Relaxed structures from a DFT study of interstitial Mo in WSe2 (P63/mmc)

They can include metastable forms and reference structures, such as a clean host or a free molecule. Learned potentials proposed many of the starting structures, and made any amorphous part.

A periodic cell (MoSe36W18), relaxed in r2SCAN+rVV10:
55
Lattice="9.9001 0 0 4.95 8.5737 0 0 0 13.1509" pbc="T T T"
Se 1.678 0.928 1.525
Se 8.223 0.929 1.524
Se 3.33 3.797 1.518
Se 6.575 3.789 1.518
Se 9.899 3.797 1.517
Se 8.25 6.696 1.521
Se 11.555 6.691 1.524
Se 4.948 0.946 1.57
Se 4.952 6.668 1.566
W 8.197 4.783 3.138
W 11.594 4.777 3.14
W 9.898 1.828 3.15
W 3.283 1.91 3.212
W 6.606 1.904 3.212
W 4.95 4.742 3.208
W 6.613 7.616 3.213
W 9.898 7.594 3.21
W 13.183 7.62 3.215
Se 9.9 3.788 4.677
Se 1.641 0.949 4.872
Se 4.949 0.949 4.87
Se 8.264 0.956 4.872
Se 3.283 3.823 4.866
Se 6.623 3.817 4.866
Se 8.257 6.64 4.871
Se 11.549 6.638 4.872
Se 4.953 6.665 4.871
Mo 9.862 4 7.024
Se 3.277 1.903 8.297
Se 6.559 1.913 8.297
Se 9.872 1.961 8.321
Se 4.922 4.749 8.331
Se 8.091 4.784 8.336
Se 6.562 7.641 8.29
Se 9.872 7.579 8.307
Se 13.182 7.648 8.293
Se 11.635 4.762 8.354
W 4.924 0.939 9.952
W 1.658 0.967 9.973
W 8.201 0.983 9.96
W 3.316 3.77 10.017
W 6.548 3.786 10.014
W 4.929 6.691 9.96
W 8.186 6.682 9.973
W 11.569 6.678 9.966
W 9.877 3.872 10.053
Se 6.555 1.868 11.647
Se 9.876 1.913 11.619
Se 6.556 7.636 11.637
Se 9.884 7.603 11.617
Se 13.191 7.643 11.627
Se 3.289 1.863 11.653
Se 4.927 4.787 11.66
Se 8.191 4.781 11.66
Se 11.565 4.774 11.658

A periodic cell (MoSe36W18, atomic moments summing to 3.4 μB), relaxed in r2SCAN+rVV10 with forces of up to 0.21 eV/Å left:
55
Lattice="9.9001 0 0 4.95 8.5737 0 0 0 13.1509" pbc="T T T"
Se 1.673 0.931 1.512
Se 8.224 0.936 1.513
Se 3.331 3.797 1.509
Se 6.577 3.793 1.515
Se 9.9 3.805 1.51
Se 8.247 6.69 1.514
Se 11.555 6.697 1.51
Se 4.946 0.946 1.562
Se 4.951 6.667 1.553
W 9.899 1.834 3.139
W 8.197 4.786 3.14
W 11.605 4.788 3.129
W 3.281 1.906 3.202
W 6.604 1.903 3.204
W 4.949 4.744 3.2
W 6.609 7.62 3.201
W 9.896 7.594 3.203
W 13.186 7.623 3.2
Se 9.92 3.811 4.644
Se 4.946 0.946 4.863
Se 1.638 0.952 4.861
Se 8.263 0.958 4.861
Se 3.289 3.82 4.857
Se 6.615 3.814 4.862
Se 8.248 6.65 4.863
Se 11.556 6.647 4.857
Se 4.95 6.666 4.862
Mo 9.854 3.833 7.041
Se 9.845 1.797 8.312
Se 3.271 1.909 8.317
Se 6.567 1.91 8.322
Se 4.933 4.757 8.34
Se 8.091 4.801 8.326
Se 11.681 4.858 8.288
Se 6.576 7.629 8.317
Se 9.87 7.622 8.315
Se 13.171 7.646 8.341
W 1.654 0.952 10.001
W 4.926 0.956 9.981
W 8.185 0.974 10.018
W 3.298 3.802 10.009
W 6.549 3.778 10.025
W 9.891 3.834 9.956
W 4.938 6.682 9.984
W 8.23 6.71 10.003
W 11.521 6.705 10.005
Se 9.882 1.935 11.624
Se 8.24 4.765 11.625
Se 11.517 4.767 11.632
Se 3.284 1.905 11.66
Se 6.546 1.892 11.682
Se 4.92 4.78 11.665
Se 6.571 7.629 11.657
Se 9.875 7.637 11.662
Se 13.185 7.627 11.657

A periodic cell (MoSe36W18, charge -1, atomic moments summing to 2.6 μB), relaxed in r2SCAN+rVV10:
55
Lattice="9.9001 0 0 4.95 8.5737 0 0 0 13.1509" pbc="T T T"
Se 1.652 0.942 1.498
Se 4.914 0.937 1.499
Se 8.233 0.943 1.504
Se 3.284 3.807 1.535
Se 6.585 3.825 1.502
Se 9.884 3.825 1.501
Se 4.959 6.646 1.494
Se 11.504 6.648 1.494
Se 8.228 6.659 1.546
W 6.537 1.918 3.136
W 9.921 1.918 3.134
W 13.182 7.545 3.123
W 3.279 1.884 3.183
W 8.23 4.734 3.19
W 4.945 4.761 3.18
W 11.517 4.761 3.183
W 6.563 7.624 3.186
W 9.886 7.618 3.186
Se 8.237 0.911 4.686
Se 1.62 0.961 4.848
Se 4.945 0.956 4.846
Se 3.286 3.809 4.843
Se 6.583 3.788 4.849
Se 9.886 3.787 4.85
Se 4.922 6.664 4.844
Se 8.229 6.664 4.848
Se 11.545 6.67 4.842
Mo 8.222 1.146 7.08
Se 6.322 1.984 8.217
Se 10.112 2.024 8.208
Se 13.132 7.557 8.209
Se 3.26 1.894 8.306
Se 4.896 4.79 8.287
Se 8.204 4.761 8.265
Se 11.511 4.8 8.3
Se 6.559 7.628 8.275
Se 9.834 7.625 8.278
W 8.199 0.969 9.883
W 3.265 3.82 9.946
W 6.559 3.845 9.949
W 8.199 6.664 9.942
W 1.651 0.929 9.986
W 4.868 0.921 9.992
W 9.859 3.86 9.959
W 4.927 6.701 9.952
W 11.469 6.709 9.963
Se 3.254 1.925 11.645
Se 6.574 1.901 11.572
Se 9.826 1.899 11.563
Se 4.904 4.782 11.602
Se 8.199 4.767 11.613
Se 11.514 4.781 11.608
Se 6.559 7.605 11.627
Se 9.826 7.599 11.639
Se 13.154 7.661 11.572

A periodic cell (MoSe36W18, charge -1, atomic moments summing to 2.5 μB), relaxed in r2SCAN+rVV10:
55
Lattice="9.9001 0 0 4.95 8.5737 0 0 0 13.1509" pbc="T T T"
Se 1.681 0.93 1.508
Se 8.219 0.934 1.51
Se 3.329 3.799 1.512
Se 6.575 3.79 1.517
Se 9.899 3.805 1.509
Se 8.251 6.694 1.514
Se 11.554 6.693 1.515
Se 4.947 0.946 1.563
Se 4.951 6.667 1.556
W 9.902 1.833 3.126
W 8.201 4.788 3.138
W 11.595 4.782 3.135
W 3.281 1.91 3.203
W 6.606 1.901 3.204
W 4.947 4.743 3.205
W 6.612 7.622 3.2
W 9.897 7.594 3.206
W 13.186 7.626 3.202
Se 9.91 3.802 4.683
Se 4.946 0.948 4.864
Se 1.633 0.959 4.859
Se 8.272 0.966 4.861
Se 3.283 3.822 4.863
Se 6.62 3.817 4.863
Se 8.249 6.645 4.865
Se 11.555 6.642 4.862
Se 4.951 6.669 4.862
Mo 9.863 3.821 7.033
Se 9.845 1.812 8.312
Se 3.269 1.913 8.314
Se 6.571 1.911 8.318
Se 4.935 4.758 8.325
Se 8.132 4.807 8.319
Se 11.644 4.847 8.3
Se 6.573 7.628 8.311
Se 9.867 7.62 8.316
Se 13.169 7.64 8.332
W 1.64 0.954 9.992
W 4.923 0.957 9.977
W 8.196 0.964 10.012
W 3.303 3.809 10
W 6.562 3.795 10.008
W 9.891 3.812 9.993
W 4.933 6.678 9.976
W 8.221 6.71 10.004
W 11.522 6.709 10.006
Se 9.878 1.917 11.639
Se 8.239 4.77 11.633
Se 11.524 4.771 11.637
Se 3.281 1.907 11.651
Se 6.546 1.899 11.67
Se 4.927 4.778 11.66
Se 6.562 7.63 11.654
Se 9.874 7.64 11.659
Se 13.187 7.625 11.657

A periodic cell (MoSe36W18, charge +1, atomic moments summing to 2.6 μB), relaxed in r2SCAN+rVV10:
55
Lattice="9.9001 0 0 4.95 8.5737 0 0 0 13.1509" pbc="T T T"
Se 1.664 0.939 1.482
Se 4.91 0.936 1.488
Se 8.233 0.946 1.483
Se 3.283 3.808 1.524
Se 6.58 3.832 1.487
Se 9.886 3.838 1.483
Se 4.959 6.644 1.482
Se 11.503 6.649 1.483
Se 8.228 6.662 1.534
W 6.526 1.928 3.114
W 9.94 1.931 3.102
W 13.181 7.54 3.107
W 3.281 1.886 3.172
W 8.228 4.738 3.174
W 4.941 4.76 3.172
W 11.518 4.763 3.171
W 6.563 7.622 3.174
W 9.886 7.618 3.176
Se 8.252 0.94 4.596
Se 1.624 0.962 4.827
Se 4.943 0.956 4.832
Se 3.283 3.808 4.832
Se 6.581 3.794 4.835
Se 9.887 3.792 4.828
Se 4.922 6.664 4.832
Se 8.228 6.663 4.833
Se 11.544 6.669 4.83
Mo 8.181 0.98 6.986
Se 3.263 1.908 8.298
Se 6.457 1.949 8.323
Se 9.952 1.98 8.312
Se 4.902 4.775 8.271
Se 8.198 4.77 8.286
Se 11.502 4.79 8.298
Se 6.545 7.635 8.282
Se 9.853 7.637 8.283
Se 13.13 7.565 8.321
W 3.268 3.832 9.947
W 8.207 6.686 9.937
W 4.887 0.938 9.98
W 1.625 0.962 9.963
W 8.226 0.983 9.977
W 6.549 3.861 9.967
W 9.858 3.855 9.969
W 4.927 6.665 9.957
W 11.469 6.691 9.975
Se 3.253 1.928 11.625
Se 6.553 1.925 11.61
Se 9.87 1.93 11.62
Se 4.894 4.775 11.626
Se 8.202 4.79 11.622
Se 11.517 4.777 11.622
Se 6.56 7.627 11.615
Se 9.828 7.618 11.637
Se 13.159 7.631 11.606

A periodic cell (MoSe36W18, charge +3, atomic moments summing to 2.8 μB), relaxed in r2SCAN+rVV10:
55
Lattice="9.9001 0 0 4.95 8.5737 0 0 0 13.1509" pbc="T T T"
Se 6.606 3.782 1.641
Se 1.661 0.923 1.706
Se 4.951 0.921 1.655
Se 8.239 0.927 1.699
Se 3.301 3.78 1.651
Se 9.903 3.788 1.661
Se 4.952 6.632 1.694
Se 8.259 6.634 1.663
Se 11.547 6.635 1.666
W 3.322 1.886 3.323
W 6.575 1.889 3.321
W 9.893 1.893 3.348
W 4.952 4.7 3.317
W 8.243 4.724 3.32
W 11.553 4.724 3.323
W 6.615 7.569 3.349
W 9.898 7.59 3.325
W 13.179 7.574 3.349
Se 1.665 0.929 4.986
Se 4.954 0.931 4.991
Se 8.237 0.93 4.99
Se 3.312 3.778 4.99
Se 6.595 3.776 4.99
Se 9.902 3.79 4.994
Se 4.951 6.619 4.99
Se 8.262 6.628 4.996
Se 11.543 6.63 4.997
Se 3.307 1.907 8.14
Se 6.587 1.908 8.141
Se 9.898 1.918 8.148
Se 4.948 4.747 8.143
Se 8.254 4.761 8.147
Se 11.538 4.759 8.147
Se 6.612 7.607 8.147
Se 9.895 7.606 8.146
Se 13.185 7.608 8.151
W 4.952 0.947 9.812
W 1.671 0.962 9.788
W 8.234 0.968 9.788
W 3.297 3.813 9.814
W 6.607 3.813 9.817
W 9.897 3.838 9.82
W 4.957 6.644 9.789
W 8.274 6.648 9.816
W 11.528 6.651 9.814
Se 9.899 1.906 11.442
Se 6.61 7.61 11.44
Se 13.189 7.613 11.431
Se 3.303 1.903 11.471
Se 6.59 1.903 11.474
Se 4.947 4.749 11.475
Se 8.243 4.755 11.496
Se 11.548 4.757 11.486
Se 9.898 7.616 11.482
Mo 4.948 8.559 13.144

A periodic cell (MoSe36W18, charge +1, atomic moments summing to 2.6 μB), relaxed in r2SCAN+rVV10:
55
Lattice="9.9001 0 0 4.95 8.5737 0 0 0 13.1509" pbc="T T T"
Se 1.619 0.938 1.699
Se 4.926 0.929 1.701
Se 8.24 0.939 1.701
Se 3.269 3.803 1.707
Se 6.589 3.799 1.704
Se 4.93 6.649 1.702
Se 8.223 6.64 1.703
Se 11.537 6.635 1.707
Se 9.884 3.81 1.939
W 9.876 1.819 3.421
W 3.261 1.889 3.359
W 6.583 1.886 3.358
W 4.927 4.727 3.363
W 8.165 4.777 3.427
W 11.586 4.776 3.434
W 6.585 7.605 3.362
W 9.875 7.579 3.361
W 13.167 7.606 3.362
Se 1.65 0.918 5.048
Se 4.926 0.929 5.001
Se 8.206 0.92 5.047
Se 4.931 6.649 5.011
Se 3.309 3.777 5.052
Se 6.552 3.774 5.05
Se 9.877 3.791 5.051
Se 8.224 6.68 5.052
Se 11.536 6.681 5.053
Se 6.551 1.823 8.049
Se 3.288 1.828 8.06
Se 9.88 1.838 8.08
Se 4.932 4.71 8.064
Se 8.226 4.705 8.077
Se 11.543 4.707 8.067
Se 6.571 7.55 8.061
Se 9.875 7.562 8.073
Se 13.185 7.552 8.061
W 1.656 0.869 9.72
W 4.929 0.891 9.749
W 8.193 0.886 9.709
W 3.301 3.73 9.714
W 6.566 3.713 9.707
W 9.897 3.762 9.71
W 4.936 6.617 9.739
W 8.22 6.633 9.729
W 11.537 6.628 9.725
Se 9.856 1.748 11.366
Se 3.268 1.837 11.402
Se 6.578 1.837 11.403
Se 4.935 4.686 11.381
Se 8.143 4.714 11.366
Se 11.631 4.746 11.372
Se 9.873 7.547 11.404
Se 6.574 7.557 11.415
Se 13.175 7.568 11.394
Mo 9.875 3.729 12.7

A periodic cell (MoSe36W18, charge +1, atomic moments summing to 2.8 μB), relaxed in r2SCAN+rVV10 with forces of up to 0.16 eV/Å left:
55
Lattice="9.9001 0 0 4.95 8.5737 0 0 0 13.1509" pbc="T T T"
Se 1.635 0.933 1.623
Se 4.936 0.935 1.625
Se 8.238 0.928 1.627
Se 6.59 3.794 1.634
Se 9.889 3.795 1.629
Se 8.233 6.658 1.642
Se 3.317 3.812 1.678
Se 4.96 6.635 1.674
Se 11.512 6.668 1.659
W 3.277 1.864 3.291
W 6.583 1.883 3.291
W 9.887 1.882 3.288
W 4.974 4.728 3.348
W 8.233 4.738 3.297
W 11.515 4.743 3.314
W 6.595 7.619 3.312
W 9.861 7.616 3.313
W 13.182 7.607 3.313
Se 1.639 0.945 4.964
Se 4.932 0.945 4.963
Se 8.24 0.939 4.953
Se 3.283 3.782 4.961
Se 6.615 3.775 4.979
Se 9.882 3.787 4.96
Se 4.947 6.662 4.975
Se 8.236 6.652 4.968
Se 11.526 6.659 4.965
Se 3.321 1.91 8.089
Se 6.628 1.898 8.073
Se 9.919 1.895 8.072
Se 4.983 4.757 8.075
Se 8.271 4.767 8.066
Se 11.564 4.755 8.064
Se 6.63 7.634 8.077
Se 9.897 7.646 8.06
Se 13.227 7.632 8.078
W 4.978 0.964 9.748
W 8.279 0.979 9.747
W 3.328 3.814 9.731
W 6.649 3.796 9.722
W 9.911 3.795 9.719
W 4.999 6.675 9.724
W 8.277 6.681 9.74
W 11.535 6.688 9.69
W 1.673 0.963 9.751
Se 3.321 1.917 11.413
Se 6.624 1.908 11.415
Se 9.922 1.911 11.412
Se 5.007 4.754 11.378
Se 8.276 4.758 11.39
Se 11.533 4.774 11.361
Se 6.623 7.625 11.408
Se 9.92 7.625 11.403
Se 13.198 7.602 11.359
Mo 3.288 5.687 13.078

A periodic cell (MoSe76W38, charge +2, atomic moments summing to 3.7 μB), relaxed in r2SCAN+rVV10:
115
Lattice="-11.5501 -8.5737 0 -13.2001 5.7158 0 -6.6001 0 -13.1509" pbc="T T T"
Se -24.752 -4.752 -11.502
Se -21.457 -4.751 -11.498
Se -18.142 -4.762 -11.496
Se -14.828 -4.749 -11.499
Se -26.38 -1.891 -11.496
Se -23.096 -1.902 -11.512
Se -19.794 -1.914 -11.51
Se -16.488 -1.913 -11.512
Se -13.188 -1.891 -11.509
Se -9.896 -1.891 -11.502
Se -21.452 0.943 -11.516
Se -18.138 0.94 -11.518
Se -24.738 0.963 -11.506
Se -14.852 0.961 -11.511
Se -11.561 0.969 -11.498
Se -16.492 3.823 -11.5
Se -16.453 -7.576 -11.448
Se -8.29 1.001 -11.445
Se -19.793 3.811 -11.444
W -21.446 -0.952 -9.85
W -18.14 -0.956 -9.852
W -18.144 -6.641 -9.803
W -14.801 -6.636 -9.808
W -26.397 -3.799 -9.834
W -23.099 -3.797 -9.839
W -19.798 -3.812 -9.837
W -16.488 -3.809 -9.837
W -13.186 -3.793 -9.842
W -24.733 -0.944 -9.84
W -14.846 -0.947 -9.849
W -11.545 -0.939 -9.837
W -8.271 -0.943 -9.81
W -23.085 1.916 -9.845
W -19.795 1.868 -9.844
W -16.505 1.91 -9.846
W -13.21 1.913 -9.84
W -9.94 1.938 -9.806
W -18.118 4.772 -9.809
Se -16.474 -7.601 -8.156
Se -21.458 -4.737 -8.159
Se -18.141 -4.742 -8.161
Se -14.825 -4.733 -8.162
Se -11.534 -4.75 -8.181
Se -26.367 -1.897 -8.16
Se -23.087 -1.894 -8.176
Se -19.791 -1.899 -8.186
Se -16.491 -1.899 -8.183
Se -13.196 -1.89 -8.18
Se -9.905 -1.903 -8.165
Se -21.442 0.946 -8.179
Se -18.146 0.941 -8.181
Se -14.858 0.954 -8.183
Se -11.574 0.96 -8.161
Se -8.264 0.972 -8.156
Se -19.794 3.796 -8.179
Se -16.485 3.806 -8.164
Se -13.198 3.818 -8.176
Se -18.153 -6.676 -4.976
Se -14.865 -6.664 -4.987
Se -11.556 -6.654 -4.972
Se -23.086 -3.83 -4.995
Se -19.777 -3.818 -4.991
Se -16.493 -3.812 -4.968
Se -13.204 -3.799 -4.97
Se -9.908 -3.804 -4.972
Se -21.445 -0.955 -4.987
Se -18.154 -0.968 -4.971
Se -14.859 -0.959 -4.968
Se -11.559 -0.959 -4.965
Se -8.263 -0.964 -4.975
Se -4.984 -0.961 -4.992
Se -19.817 1.892 -4.97
Se -16.526 1.876 -4.989
Se -13.209 1.884 -4.991
Se -9.892 1.879 -4.993
Se -14.877 4.743 -4.995
W -13.232 -7.63 -3.342
W -21.41 -4.795 -3.345
W -18.141 -4.771 -3.311
W -14.846 -4.768 -3.305
W -8.265 -4.773 -3.306
W -11.556 -4.726 -3.307
W -23.08 -1.915 -3.341
W -19.805 -1.919 -3.314
W -16.504 -1.911 -3.302
W -13.21 -1.902 -3.299
W -9.904 -1.906 -3.301
W -6.618 -1.914 -3.311
W -18.164 0.935 -3.309
W -8.251 0.939 -3.313
W -4.953 0.941 -3.317
W -14.862 0.952 -3.314
W -11.553 0.954 -3.315
W -16.549 3.778 -3.343
W -13.206 3.783 -3.348
Se -14.858 -6.681 -1.651
Se -11.557 -6.669 -1.707
Se -23.061 -3.859 -1.706
Se -19.789 -3.827 -1.654
Se -4.97 -0.967 -1.656
Se -16.522 1.891 -1.653
Se -13.208 1.904 -1.655
Se -9.893 1.893 -1.653
Se -14.897 4.718 -1.703
Se -16.498 -3.819 -1.64
Se -13.212 -3.798 -1.634
Se -9.899 -3.801 -1.635
Se -6.613 -3.821 -1.645
Se -21.454 -0.967 -1.649
Se -18.163 -0.967 -1.642
Se -8.254 -0.956 -1.64
Se -14.863 -0.945 -1.639
Se -11.556 -0.944 -1.641
Se -6.598 1.894 -1.65
Mo 0 0 0

A periodic cell (MoSe76W38, atomic moments summing to 3.5 μB), relaxed in r2SCAN+rVV10:
115
Lattice="-11.5501 -8.5737 0 -13.2001 5.7158 0 -6.6001 0 -13.1509" pbc="T T T"
Se -21.44 -4.784 -11.551
Se -23.123 -1.952 -11.612
Se -19.751 -1.953 -11.615
Se -13.195 -1.908 -11.55
Se -9.901 -1.868 -11.609
Se -24.783 0.936 -11.61
Se -21.432 0.943 -11.635
Se -18.083 0.935 -11.616
Se -16.478 3.811 -11.552
Se -19.773 3.856 -11.612
Se -16.482 -7.613 -11.546
Se -24.747 -4.782 -11.545
Se -18.127 -4.782 -11.547
Se -14.849 -4.771 -11.545
Se -26.404 -1.918 -11.549
Se -16.472 -1.924 -11.55
Se -14.821 0.944 -11.546
Se -11.543 0.956 -11.543
Se -8.238 0.962 -11.548
W -21.432 -1.032 -10.006
W -23.134 1.926 -9.999
W -19.721 1.931 -10.006
W -18.134 -6.677 -9.877
W -14.838 -6.669 -9.876
W -26.386 -3.818 -9.88
W -23.094 -3.82 -9.898
W -19.781 -3.821 -9.901
W -16.49 -3.821 -9.876
W -13.189 -3.822 -9.897
W -24.73 -0.955 -9.921
W -18.144 -0.955 -9.922
W -14.837 -0.956 -9.881
W -11.534 -0.957 -9.897
W -8.237 -0.968 -9.92
W -16.481 1.894 -9.9
W -13.188 1.898 -9.872
W -9.891 1.896 -9.879
W -18.138 4.765 -9.899
Se -21.407 0.929 -8.498
Se -11.507 -4.763 -8.265
Se -23.066 -1.896 -8.267
Se -19.806 -1.899 -8.268
Se -9.879 -1.943 -8.264
Se -18.159 0.955 -8.267
Se -19.79 3.778 -8.267
Se -16.485 -7.634 -8.214
Se -21.437 -4.763 -8.227
Se -18.146 -4.769 -8.214
Se -14.831 -4.763 -8.212
Se -26.369 -1.901 -8.228
Se -16.506 -1.9 -8.229
Se -13.182 -1.916 -8.226
Se -14.846 0.947 -8.214
Se -11.535 0.936 -8.213
Se -8.238 0.924 -8.227
Se -16.495 3.801 -8.227
Se -13.184 3.81 -8.213
Mo -21.577 1.022 -6.1
Se -18.16 -6.672 -4.891
Se -14.861 -6.666 -4.889
Se -11.57 -6.664 -4.886
Se -23.121 -3.815 -4.88
Se -19.797 -3.826 -4.884
Se -16.514 -3.814 -4.886
Se -13.248 -3.812 -4.876
Se -10.181 -3.655 -4.94
Se -21.443 -1.094 -4.877
Se -18.151 -0.959 -4.885
Se -14.858 -0.956 -4.882
Se -11.577 -0.918 -4.874
Se -8.268 -0.947 -4.887
Se -4.959 -0.941 -4.883
Se -16.488 1.899 -4.882
Se -13.21 1.909 -4.889
Se -9.911 1.909 -4.885
Se -19.677 1.961 -4.877
Se -14.864 4.764 -4.889
W -13.214 -7.619 -3.223
W -21.458 -4.76 -3.223
W -18.159 -4.772 -3.221
W -14.875 -4.766 -3.213
W -11.617 -4.782 -3.192
W -8.247 -4.772 -3.246
W -23.152 -1.912 -3.197
W -19.77 -1.928 -3.2
W -16.512 -1.91 -3.218
W -13.214 -1.905 -3.213
W -9.921 -1.85 -3.194
W -6.624 -1.867 -3.2
W -18.121 0.927 -3.199
W -14.85 0.953 -3.217
W -11.568 0.969 -3.212
W -8.26 0.953 -3.222
W -4.957 0.957 -3.223
W -16.512 3.808 -3.224
W -13.215 3.806 -3.221
Se -14.863 -6.673 -1.554
Se -23.114 -3.818 -1.554
Se -16.518 -3.816 -1.553
Se -9.897 -3.82 -1.59
Se -6.614 -3.813 -1.575
Se -14.863 -0.953 -1.555
Se -21.46 -0.949 -1.573
Se -4.955 -0.945 -1.555
Se -9.905 1.913 -1.559
Se -6.608 1.901 -1.559
Se -14.865 4.764 -1.563
Se -11.58 -6.68 -1.531
Se -19.806 -3.827 -1.547
Se -13.234 -3.808 -1.536
Se -18.145 -0.963 -1.533
Se -11.575 -0.935 -1.54
Se -8.26 -0.932 -1.533
Se -16.495 1.911 -1.549
Se -13.212 1.914 -1.55

A periodic cell (MoSe76W38, charge -2, atomic moments summing to 1.7 μB), relaxed in r2SCAN+rVV10:
115
Lattice="-11.5501 -8.5737 0 -13.2001 5.7158 0 -6.6001 0 -13.1509" pbc="T T T"
Mo -28.087 -0.97 -12.694
Se -16.668 -7.705 -11.494
Se -24.749 -4.767 -11.475
Se -21.445 -4.763 -11.474
Se -18.134 -4.773 -11.462
Se -14.83 -4.679 -11.465
Se -26.296 -1.927 -11.471
Se -23.095 -1.896 -11.46
Se -19.792 -1.911 -11.479
Se -16.499 -1.91 -11.473
Se -13.19 -1.915 -11.463
Se -9.902 -1.91 -11.469
Se -24.759 0.947 -11.459
Se -21.456 0.947 -11.475
Se -11.55 0.949 -11.484
Se -18.148 0.957 -11.482
Se -14.85 0.951 -11.48
Se -8.266 0.955 -11.463
Se -19.81 3.795 -11.471
Se -16.501 3.83 -11.468
W -18.186 -6.66 -9.769
W -14.85 -6.688 -9.755
W -26.392 -3.825 -9.789
W -23.098 -3.813 -9.81
W -19.792 -3.813 -9.809
W -16.52 -3.796 -9.775
W -13.161 -3.799 -9.76
W -21.437 -0.958 -9.807
W -14.848 -0.954 -9.811
W -8.252 -0.956 -9.806
W -24.718 -0.928 -9.76
W -18.143 -0.949 -9.814
W -11.552 -0.946 -9.806
W -23.102 1.899 -9.803
W -19.805 1.899 -9.81
W -16.499 1.911 -9.818
W -13.195 1.901 -9.816
W -9.912 1.9 -9.807
W -18.169 4.734 -9.783
Se -21.447 -4.765 -8.151
Se -18.145 0.955 -8.155
Se -14.851 0.956 -8.156
Se -16.51 -7.63 -8.128
Se -18.162 -4.754 -8.117
Se -14.848 -4.766 -8.131
Se -11.524 -4.751 -8.1
Se -26.389 -1.912 -8.125
Se -23.072 -1.919 -8.129
Se -19.786 -1.907 -8.149
Se -16.496 -1.885 -8.135
Se -13.199 -1.88 -8.126
Se -9.903 -1.905 -8.146
Se -21.446 0.946 -8.146
Se -8.276 0.943 -8.126
Se -11.557 0.954 -8.142
Se -19.817 3.795 -8.13
Se -16.497 3.799 -8.131
Se -13.189 3.798 -8.142
Se -23.116 -3.862 -5.052
Se -19.791 -3.864 -5.053
Se -21.452 -0.954 -5.069
Se -18.102 -0.939 -5.054
Se -19.767 1.939 -5.052
Se -18.148 -6.684 -4.979
Se -14.866 -6.669 -4.979
Se -11.601 -6.656 -5.05
Se -16.497 -3.816 -4.984
Se -13.214 -3.803 -4.979
Se -9.937 -3.777 -5.048
Se -14.839 -0.951 -4.977
Se -11.56 -0.945 -4.975
Se -8.254 -0.949 -4.981
Se -4.945 -0.944 -4.977
Se -16.489 1.909 -4.978
Se -13.208 1.892 -4.975
Se -9.906 1.888 -4.979
Se -14.858 4.758 -4.983
W -11.537 -4.772 -3.355
W -21.454 -4.747 -3.356
W -8.25 -4.701 -3.44
W -23.158 -1.942 -3.443
W -19.743 -1.941 -3.447
W -18.169 0.942 -3.355
W -13.203 -7.615 -3.332
W -18.161 -4.768 -3.334
W -14.854 -4.769 -3.314
W -16.503 -1.897 -3.334
W -13.2 -1.902 -3.307
W -9.909 -1.914 -3.329
W -6.596 -1.915 -3.332
W -14.852 0.945 -3.307
W -11.558 0.952 -3.307
W -8.249 0.951 -3.313
W -4.952 0.952 -3.306
W -16.504 3.812 -3.313
W -13.194 3.808 -3.331
Se -21.445 -0.962 -1.881
Se -11.512 -6.683 -1.696
Se -23.091 -3.77 -1.692
Se -19.812 -3.771 -1.696
Se -16.514 -3.805 -1.662
Se -13.181 -3.827 -1.662
Se -9.871 -3.843 -1.692
Se -6.634 -3.841 -1.692
Se -18.193 -0.968 -1.696
Se -8.253 -0.966 -1.659
Se -16.528 1.891 -1.662
Se -9.901 1.931 -1.662
Se -14.842 4.768 -1.659
Se -14.843 -6.671 -1.646
Se -14.863 -0.961 -1.644
Se -11.543 -0.959 -1.644
Se -4.96 -0.963 -1.647
Se -13.204 1.915 -1.645
Se -6.607 1.914 -1.647
